Compound & Symmetry & Theory & Result & expt. \\
\hline
hexagonal La$_{3}$IrIn$_{3}$Ge$_{2}$ & P-62m & r2SCAN meta-GGA & dip position in the reflection spectrum 580 nm; reflectance at the dip minimum 48 % & - \\
tetragonal TlAmMo$_{2}$O$_{8}$ & P4/nnc & r²SCAN shifted to the HSE06 gap & direct absorption edge (α = 1 μm⁻¹) 3.29 eV; calculated absorption edge offset above E$_{g}$ 0.16 eV; direct absorption edge (α = 10 μm⁻¹) 4.97 eV; α$_{direct}$ at λ = 589 nm 0.00 per μm; maximum theoretical PV efficiency for a 0.5-micrometer-thick absorber (direct absorption only) 1.8 % & - \\
rhombohedral Zn$_{6}$Ga$_{12}$Sn & R-3m & r2SCAN meta-GGA & mean Bader atomic volume of zinc 15.8 Å^3; mean Bader atomic volume of gallium 18.5 Å^3; mean Bader atomic volume of tin 26.4 Å^3 & - \\
tetragonal Ca$_{2}$Pt$_{4}$GeSi$_{3}$ & P-4m2 & r2SCAN meta-GGA & shortest Pt–Si distance 2.39 Å; shortest Pt–Ge distance 2.48 Å; shortest Ca–Pt distance 3.20 Å & - \\
laurionite-type Ba(OH)Cl & - & r2SCAN meta-GGA & energy separation between the two highest valence bands 0.00 eV & - \\
Mg5TeSe4 & P3m1 & r²SCAN+rVV10 shifted to the HSE06 gap & long-wavelength index of refraction 2.14; ε$_{∞}$ 4.58; index of refraction at 589 nm 2.24; zero-frequency electronic birefringence Δn(0) 0.023; 589 nm birefringence 0.030; direct absorption edge (α = 1 μm⁻¹) 3.45 eV & - \\
monoclinic BaPt$_{2}$Ge$_{2}$ & C2/m & r2SCAN meta-GGA & mean Bader atomic volume of barium 27.4 Å^3; mean Bader atomic volume of platinum 23.6 Å^3; mean Bader atomic volume of germanium 20.6 Å^3 & - \\
AgPtF6 & P-1 & r2SCAN meta-GGA & shortest Pt–F distance 1.93 Å; shortest Ag–F distance 2.14 Å & - \\
orthorhombic Ba$_{2}$AuSi$_{3}$ & Fddd & r2SCAN meta-GGA & V/N 26.2 Å3/atom & - \\
triclinic C$_{8}$H$_{7}$CoN$_{3}$O$_{2}$S$_{2}$ & P-1 & r²SCAN+rVV10 & 3d orbital population per Co atom (occupied states) 7.3; mean energy of the filled cobalt 3d states measured from the valence band edge -2.21 eV; 2p orbital population per C atom (occupied states) 2.5; mean energy of the filled carbon 2p states measured from the valence band edge -6.00 eV; 2p orbital population per O atom (occupied states) 4.3; mean energy of the filled oxygen 2p states measured from the valence band edge -5.19 eV & - \\
monoclinic K$_{2}$ThMo$_{3}$O$_{12}$ & C2/c & r2SCAN meta-GGA & V/N 16.2 Å3/atom & volume = 15.33 Å³/atom (diffraction) \\
PaZrN3 & C2/m & r2SCAN meta-GGA & energy separation between the two highest valence bands 0.31 eV & - \\
orthorhombic SrCe$_{2}$ZnN$_{4}$ & Cmcm & r²SCAN shifted to the HSE06 gap & calculated absorption edge offset above E$_{g}$ 0.26 eV; direct absorption edge (α = 10 μm⁻¹) 2.87 eV; α$_{direct}$ at λ = 589 nm 0.00 per μm; maximum theoretical PV efficiency for a 0.5-micrometer-thick absorber (direct absorption only) 10.5 % & - \\
orthorhombic ErSi$_{2}$ & Cmcm & r2SCAN meta-GGA & single-crystal elastic constant C44 72.3 GPa; single-crystal elastic constant C55 83.2 GPa; single-crystal elastic constant C66 70.8 GPa & - \\
monoclinic K$_{2}$NdP$_{2}$S$_{7}$ & P2$_{1}$/c & r²SCAN+rVV10 & energy separation between the two highest valence bands 0.00 eV & - \\
LaPd8Ga4 & I4/mmm & r2SCAN meta-GGA & average interband ε₂ between 800 and 2500 nm 40 & - \\